First-principles data

HSE06 gives tetragonal Ir2NiCuAl2 [P4mm, #99] a theoretical band gap of 0.0 eV. PBE0 gives monoclinic Zn5S3Se2 [Cm, #8] a theoretical band gap of 3.6 eV. HSE06 predicts that rhombohedral Be2BO3H [R-3c, #167] (-3% biaxial strain in the (0001) plane) has a theoretical band gap of 7.9 eV. When Li3TaO4 (alloy, Fm-3m) is measured, the band gap is 4.65 eV. MGGAC gives cubic Li3TaO4 [I-43m, #217] a theoretical band gap of 5.2 eV. PBEsol gives hexagonal Y5Zn3 [P6_3/mcm, #193] a theoretical band gap of 0.0 eV. HSE06 gives trigonal RuCu3Al6 [P3m1, #156] (+1.2% shear strain between [1-100] and [0001]) a theoretical band gap of 0.0 eV. HISS predicts that trigonal TiWS2Se2 [P-3m1, #164] (+1% biaxial strain in the (0001) plane, other dimensions held) has a theoretical band gap of 0.0 eV. HSE06+D3 predicts that orthorhombic AuSbS2 [Pnma, #62] has a theoretical band gap of 1.4 eV. HSE12 gives La6Bi3PTe2 [C2/m] (on the lattice of La6Bi3PSe2) a theoretical band gap of 0.0 eV. PBEsol gives RhCu5 [Amm2] a theoretical band gap of 0.0 eV. Experimentally, unstrained CdSiAs2 (I-42d) has a band gap of 1.6 eV. HSE06 predicts that chalcopyrite CdSiAs2 [I-42d, #122] (-0.75% biaxial strain in the (100) plane) has a theoretical band gap of 1.5 eV. GFN1-xTB (tight binding) predicts that monoclinic Ge6Si5C3 [Cm, #8] (+2% uniaxial strain along [001], other dimensions held) has a theoretical band gap of 0.0 eV. PBEsol predicts that orthorhombic Ti4Mn2Rh4Au2Al3Ga [Fmm2, #42] (+3% uniaxial strain along [010], other dimensions held) has a theoretical band gap of 0.0 eV. WC predicts that orthorhombic Y4Sb3Te [Pmm2, #25] has a theoretical band gap of 0.0 eV. MS-B86bl predicts that TiVPtTe6 [Cm] has a theoretical band gap of 0.0 eV. r2SCAN gives FeRu4In5 [P4/mmm] a theoretical band gap of 0.0 eV. DD-r²SCANH gives trigonal LaLuAl2O6 [P-3m1, #164] a theoretical band gap of 6.1 eV. DD-r²SCANH predicts that monoclinic MgSbSe2I [C2/m, #12] has a theoretical band gap of 2.1 eV. HISS gives tetragonal Li10SiP2Se12 [P4_2mc, #105] (-0.5% uniaxial strain along [100]) a theoretical band gap of 2.9 eV. r²SCANh gives Ba8Sn3GeP8 [P1] a theoretical band gap of 0.9 eV. HSE06@PBE gives orthorhombic InAl3P3Sb [Pmm2, #25] (+1% uniaxial strain along [001]) a theoretical band gap of 1.5 eV. In the lab, Cd0.5Zn0.5S0.5Se0.5 (wurtzite, P63mc) shows a band gap of 2.43 eV (film, 300 K, optical transmission). PBEsol gives rhombohedral CdZnSSe [R3m, #160] (on the lattice of MgZnSSe) a theoretical band gap of 1.2 eV. HSE12s predicts that monoclinic HfTi2S6 [C2/m, #12] has a theoretical band gap of 1.0 eV. HSE06+D3 gives triclinic C6H2B2Cl2Se4 [P-1, #2] (at 2 GPa) a theoretical band gap of 3.7 eV. HSEsol gives MnAl [P4/mmm] (spins parallel) a theoretical band gap of 0.0 eV. GW (G0W0@HSE06) gives Hf2ZrTiO8 [C2/m] (+0.5% biaxial strain in the (001) plane) a theoretical band gap of 4.7 eV. HSE06 gives rhombohedral AgCu2Sb4 [R-3m, #166] (remark: doubtful: it relaxed to a cell whose proportions differ from the given one's by over 8%) a theoretical band gap of 0.0 eV. r²SCAN+rVV10 gives orthorhombic C2N2Te3 [Pnma, #62] (+3.6% biaxial strain in the (100) plane, other dimensions held) a theoretical band gap of 1.8 eV. PBEsol gives orthorhombic Al5As3Se3 [Pmm2, #25] (at 1 GPa) a theoretical band gap of 1.1 eV. r²SCAN+D3(BJ) predicts that orthorhombic ScSe3 [Cmcm, #63] (+1.2% uniaxial strain along [010]) has a theoretical band gap of 0.0 eV. evGW0@r²SCAN gives HgSb2SeSCl2 [Cm] (+1% biaxial strain in the (100) plane) a theoretical band gap of 2.3 eV. HSE06 predicts that triclinic Zn2Si2PSb2As [P1, #1] has a theoretical band gap of 1.1 eV.